## Sc5GaN6 (C2/m)
DFT (r2SCAN) results
volume: 11.1 Å³ per atom

## trigonal PtAg5 (P-3m1)
MACE-MPA-0 (machine-learned potential) results
volume: 17.4 Å³ per atom

## monoclinic selenium (Se) (C2/m), at 6 gigapascals
DFT-LDA results
volume: 20.7 Å³ per atom
experiment: Se (P21/c) at ambient pressure: volume 29.81 Å³/atom (299 K, diffraction)

## orthorhombic YScAlN3 (Imm2)
optB88-vdW results
volume: 11.7 Å³ per atom

## famatinite Cu3SbS4, -3% isotropic strain within the (100) plane
PET-OMat-S (machine-learned potential) results
volume: 19.4 Å³ per atom
experiment: unstrained Cu3SbS4 (I-42m): volume 19.49 Å³/atom (diffraction)

## orthorhombic CrNbS4 (Cmmm), alternating spin-up and spin-down (001) planes
DFT (PBEsol) results
volume: 18.2 Å³ per atom

## C15 CaRh2
DFT (PBEsol) results
volume: 17.2 Å³ per atom

## rhombohedral PdNiGe4 (R-3m)
DFT (PBEsol) results
volume: 16.5 Å³ per atom

## trigonal W2Mo2S5Se3 (P3m1), +3.6% isotropic strain within the (0001) plane
GFN1-xTB (tight binding) results
remark: doubtful: it relaxed to a cell whose proportions differ from the given one's by over 8%
volume: 19.1 Å³ per atom

## trigonal ordered Sn0.25Si0.25Ge0.5 (P31m), -3% isotropic strain within the (0001) plane
DFT (PBEsol) results
volume: 23.7 Å³ per atom

## GeSi2O6 (C222)
MACE-MPA-0 (machine-learned potential) results
volume: 14.8 Å³ per atom

## Na2GeO3 (Cmc21), +3% biaxial strain in the (001) plane
DFT (r2SCAN) results
volume: 14.2 Å³ per atom
experiment: unstrained Na2GeO3 (Cmc21): volume 13.78 Å³/atom (diffraction)

## monoclinic InBN2 (Cm)
DFT (PBE) results
volume: 10.4 Å³ per atom

## perovskite potassium zinc fluoride
MS2 results
volume: 13.4 Å³ per atom
experiment: volume 13.29 Å³/atom (diffraction)

## tetragonal Cu2MnGaTe4 (I-4)
DFT (PBEsol) results
volume: 26.4 Å³ per atom

## monoclinic WMo3SeTe7 (Pm)
PBE+D3(BJ) results
volume: 23.8 Å³ per atom

## tetragonal sodium niobate (P4/mbm)
SevenNet-0 (machine-learned potential) results
volume: 12.5 Å³ per atom
experiment: NaNbO3 (Pbcm): volume 11.88 Å³/atom (diffraction)

## monoclinic ordered Ge0.5Si0.5O2 (Cm), ordered, space group Cm, 25% unlike pairs
MACE-MPA-0 (machine-learned potential) results
volume: 19.0 Å³ per atom

## tetragonal ordered Ta0.5Nb0.5S4 (P422)
DFT (PBEsol) results
volume: 18.2 Å³ per atom

## tetragonal TiNbN2 (P4/mmm), -1.6% [001] uniaxial strain
DFT (PBE) results
volume: 10.2 Å³ per atom

## rhombohedral Ge2BiSbTe5 (R3m)
optB88-vdW results
volume: 33.4 Å³ per atom

## zinc-blende GaAs (F-43m)
DFT (r2SCAN) results
volume: 22.9 Å³ per atom
experiment: volume 22.59 Å³/atom (diffraction)

## tetragonal ordered Sc0.8Ga0.2N (I4/mmm)
PET-MAD-S 1.6+D3(BJ) (machine-learned potential) results
volume: 10.8 Å³ per atom

## rhombohedral Bi2FeAlO6 (R3), -0.75% isotropic strain within the (0001) plane
DFT (PBE) results
volume: 12.1 Å³ per atom

## Hg4S2SeTe (Pmmm)
DFT (r2SCAN) results
volume: 23.7 Å³ per atom

## Al3PAs2 (Cm)
DFT (PBE) results
volume: 22.6 Å³ per atom

## orthorhombic SiSe2 (Ibam)
r²SCAN+D3(BJ) results
volume: 27.8 Å³ per atom
experiment: volume 28.25 Å³/atom (diffraction)

## TaMoTe4 (P-6m2)
rev-vdW-DF2 results
volume: 26.1 Å³ per atom

## tetragonal Na2Mn2AsSb (P4mm)
DFT (PBEsol) results
remark: not the ground state
volume: 19.4 Å³ per atom

## tetragonal BaAl2HfO6 (P4/mmm), at 1.5 gigapascals
AM05 results
volume: 10.4 Å³ per atom

## wurtzite AlAs (P63mc), -3% biaxial strain in the (0001) plane
DFT (r2SCAN) results
volume: 21.8 Å³ per atom
experiment: unstrained AlAs (F-43m): volume 22.67 Å³/atom (diffraction)

## orthorhombic HfZrNb2N4 (Pmm2)
DFT (PBEsol) results
volume: 11.0 Å³ per atom